vdW-DF-cx gives TaTiYO6 (P-31c, No. 163) an average volume per atom of 12.4 Å3/atom.
PBEsol predicts that Ta2SrSb2O11 (Cm, No. 8) has an average volume per atom of 15.5 Å3/atom.
r2SCAN predicts that LiPt8 (I4/mmm, No. 139) has an average volume per atom of 14.8 Å3/atom.
r2SCAN gives Ni3PtS6 (R3, No. 146) an average volume per atom of 15.5 Å3/atom.
MACE-MPA-0 (machine-learned potential) gives RuPd3Co4 (Immm, No. 71) an average volume per atom of 13.2 Å3/atom.
PET-OMat-S (machine-learned potential) predicts that LuFeSi (P4/nmm) has an average volume per atom of 16.8 Å3/atom.
r2SCAN predicts that Pb3MgHg2Te6 (Cmmm) has an average volume per atom of 31.5 Å3/atom.
PET-MAD-S 1.6 (machine-learned potential) gives Ni3Ti (Pmmn, No. 59) an average volume per atom of 11.5 Å3/atom. Measurements on Ni3Ti (P63/mmc) find a volume of 11.67 Å³/atom (diffraction).
PET-OMAD-S (machine-learned potential) predicts that PdPtSi (P4/nmm, No. 129) has an average volume per atom of 14.7 Å3/atom.
non-SCC DFTB (tight binding) gives alpha-cristobalite SiO2 (P41212) an average volume per atom of 13.5 Å3/atom. Measurements on it find a volume of 14.27 Å³/atom (diffraction).
PBEsol gives Ni7PdGe4 (P-3m1, No. 164) an average volume per atom of 11.8 Å3/atom.
MACE-MPA-0 (machine-learned potential) gives Pb4CdSe5 (I4/mmm, No. 139) ((110)-plane biaxial strain: +2%) an average volume per atom of 30.1 Å3/atom.
r2SCAN predicts that Rh4Zn3As (I4/mmm) has an average volume per atom of 13.4 Å3/atom.
rev-vdW-DF2 gives SnTaHfTe6 (P3m1, No. 156) an average volume per atom of 29.7 Å3/atom.
HSE12 gives MnNiAl2 (P4/mmm) (remark: doubtful) an average volume per atom of 13.8 Å3/atom.
r2SCAN predicts that GaAu2Mn (Pmmm, No. 47) has an average volume per atom of 16.5 Å3/atom.
PET-MAD-S 1.6 (machine-learned potential) gives Sn2Pb5S7 (Immm, No. 71) an average volume per atom of 26.2 Å3/atom.
LDA predicts that PdPtFe4 (F-43m, No. 216) (-1% strain applied along the [001] axis) has an average volume per atom of 11.8 Å3/atom.
PBEsol predicts that Cu3Co3Mo4 (P3m1, No. 156) has an average volume per atom of 12.9 Å3/atom.
LDA gives Ta2WS2Se4 (P3m1) an average volume per atom of 20.2 Å3/atom.
PET-MAD-S 1.6 (machine-learned potential) predicts that Zr2LaNaO6 (R3, No. 146) (-1.5% strain applied along the [1-100] axis) has an average volume per atom of 13.5 Å3/atom.
MACE-MPA-0 (machine-learned potential) gives SnIrCoMg (F-43m, No. 216) ((110)-plane biaxial strain: +1.5%) an average volume per atom of 15.6 Å3/atom.
r²SCAN+SOC predicts that GaZr2B (R-3m, No. 166) ((11-20)-plane biaxial strain: +0.5%) has an average volume per atom of 17.8 Å3/atom.
SevenNet-l3i5+D3(BJ) (machine-learned potential) predicts that Rb3SbO4 (Imm2, No. 44) has an average volume per atom of 23.8 Å3/atom.
N12 predicts that SnPb4S3Se2 (I4/mmm, No. 139) has an average volume per atom of 26.9 Å3/atom.
rVV10 predicts that As2TeSeBr2 (Cm, No. 8) has an average volume per atom of 28.5 Å3/atom.
MACE-MPA-0 (machine-learned potential) predicts that Pt5Yb (P6/mmm, No. 191) (+2.4% strain applied along the [0001] axis) has an average volume per atom of 18.6 Å3/atom.
SevenNet-0 (machine-learned potential) gives face-centered cubic Ag an average volume per atom of 18.1 Å3/atom. In experiments on Ag (Fm-3m), the volume is 16.87 Å³/atom (diffraction).
r2SCAN predicts that SnCuAgTe3 (P21/m, No. 11) has an average volume per atom of 26.6 Å3/atom.
r2SCAN predicts that ZnPt5Fe2 (I4/mmm, No. 139) (antiferromagnetic order between adjacent (100) planes) has an average volume per atom of 14.4 Å3/atom.
r2SCAN predicts that CaS2 (Pna21, No. 33) has an average volume per atom of 22.7 Å3/atom.
SevenNet-0 (machine-learned potential) gives Sc2NaSbO6 (R3, No. 146) an average volume per atom of 12.5 Å3/atom.